Computed values

PET-MAD-S 1.6 (machine-learned potential) run on RbAlIn2I6 [R3] finished: elastic modulus C11 = 15.83 GPa, elastic modulus C12 = 14.45 GPa, elastic modulus C13 = 9.70 GPa, elastic modulus C33 = 8.88 GPa, elastic modulus C44 = 3.71 GPa
SevenNet-0 (machine-learned potential) run on TaWRu3Co3 [No. 99] finished: ΔEf = -0.11 eV atom⁻¹
MS-B86bl run on LuInV2O8 [No. 119] finished: harmonic mean of the directional hole effective masses = 5.131 m0
r²SCAN+rVV10 run on NbMoN [No. 129], +2% biaxial strain in the (001) plane finished: atomic volume = 12.7 Å³/atom
DFT-PBEsol run on Ti2GaN [No. 166], +2.25% shear strain between [1-100] and [0001] (remark: without LO-TO splitting) finished: highest phonon wavenumber at q = 0 (without LO–TO splitting) = 619 cm⁻¹
rVV10 run on AlInGa2O6 [No. 8] (remark: doubtful) finished: harmonic mean of the directional hole effective masses = 1.598 m0
rev-vdW-DF2 run on Cs2Pd3Se4 [Fmmm] finished: minimum optical phonon frequency ω_min at the Γ point (imaginary modes negative) = 51.62 cm⁻¹
DFT-PBEsol run on LaGaSi2 [P-3m1] finished: minimum optical phonon frequency ω_min at the Γ point (imaginary modes negative) = 61.02 cm⁻¹
hybrid DFT (HSE06) run on HfTa2NbC4 [No. 25] finished: electronic density of states near the Fermi level (within about 0.2 eV) = 0.267 states/eV per atom
DFT (LDA) run on GeSi2 [No. 12] finished: calculated direct band gap = 0.968 eV
hybrid DFT (HSE06) run on Ga2AlN3 [No. 119], +0.8% uniaxial strain along [110] finished: calculated direct band gap = 3.721 eV [experiment: Ga2AlN3 (alloy, P63mc): band gap = 4.09 eV (film, photoluminescence peak)]
DFT-PBEsol run on Na2PbHgCl6 [No. 146] finished: static εr = 12.4